gamma′-trinickel aluminide [Pm-3m] / OFR2 / formation energy per atom -0.43 eV atom⁻¹ [expt.: formation enthalpy = -153 kJ/mol (298 K, Knudsen effusion mass spectrometry)]
YCsTe3O8 [R-3], r2SCAN-optimized structure / CAM-B3LYP / calculated minimum direct band gap 7.75 eV
fluorite-type LaH2 [Fm-3m] / optB86b-vdW / cell volume per atom 14.9 Å³ per atom [expt.: volume = 15.00 Å³/atom (diffraction)]
L12 trinickel silicide / rev-vdW-DF2 / magnetic moment per atom 0.00 Bohr magnetons per atom